Simulation summary

[r2SCAN meta-GGA] Sr2FeAl3O8 in P2_1, No. 4: largest atomic moment = 3.67 μB, magnetisation = 0.00 T, lead of parallel spins over the best other order = -1 meV per magnetic atom
[r2SCAN meta-GGA] Ag7Cd in Fm-3m, No. 225: bulk modulus = 100 GPa
[G0W0 from r2SCAN] MgGa2Se2S2 in R-3m, No. 166, start: r²SCAN, carriers: electrons: electron mass by G0W0, in the lightest direction = 0.15 mₑ, electron mass by G0W0, in the heaviest direction = 0.33 mₑ, assured density-of-states mass of the electrons by G0W0 = 0.19 mₑ, complexity factor of the electrons by G0W0 = 1.1, assured complexity factor of the electrons by G0W0 = 1.1
[r2SCAN with the gap of HSE06, with independent particles] Ca3UN4 in I4/mmm, No. 139, gap: own, wavelength: 532, pitch: 239, height: 266: film's refractive index n at 532 nm = 2.73, film's extinction coefficient k at 532 nm = 0.00
[r2SCAN meta-GGA] NaTaN2 in R-3m, No. 166: density = 8.10 g/cm³, energy above competing phases = -166 meV/atom, cohesive energy = 5.77 eV/atom
[AMSET without the carriers' screening of phonons (r2SCAN's bands fitted to HSE06's, with spin-orbit coupling)] BaSiP2 in C2/c, No. 15: share of polar phonons in the pure crystal's scattering of holes at 600 K = 96 %, ratio of the best axis's peak power factor with holes at 600 K by AMSET to the worst axis's at that doping = 3.1, peak power factor with holes at 600 K by AMSET along the best axis = 5.3 μW/(cm K²), conductivity with 10¹⁹ holes per cm³ at 600 K by AMSET = 2 S/cm, mobility with 10¹⁹ holes per cm³ at 600 K by AMSET = 1 cm²/(V s)
[r2SCAN, from the optical spectrum] SrRh6As4 in P-6m2, No. 187: plasma energy of the free electrons = 3.02 eV
[HSE06 hybrid DFT] Sr3Ga4O9 in Cmm2: calculated least direct gap = 4.23 eV, density = 4.87 g/cm³, energy above competing phases = 11 meV/atom
[r2SCAN, without spin-orbit coupling, over all directions] Bi6ZrO12 in P1, No. 1: mean electron mass = 1.89 m_e
[r2SCAN meta-GGA] Ti5GeSi2(011) in Cmcm, No. 63: work function = 3.92 eV
[HSE06 with spin-orbit coupling where it matters, over all directions] tetragonal TlInTe2 in I4/mcm, No. 140: mean electron mass = 0.31 m_e
[HSE06 hybrid DFT] Al2V4O9 in P-3c1: calculated band gap = 2.34 eV
[r2SCAN meta-GGA] Y5Ge6(010) in Cmmm, No. 65: surface energy = 0.79 J/m2
[r2SCAN meta-GGA] Sm9Ga4 in I4/m, No. 87: volume = 27.8 Å³/atom; vs experimental value: volume = 27.86 Å³/atom (diffraction)
[r2SCAN meta-GGA] zircon-type ScAsO4: volume = 11.5 Å³/atom
[r2SCANh] In2Mo3O12 in Pbcn, No. 60: volume = 18.4 Å³/atom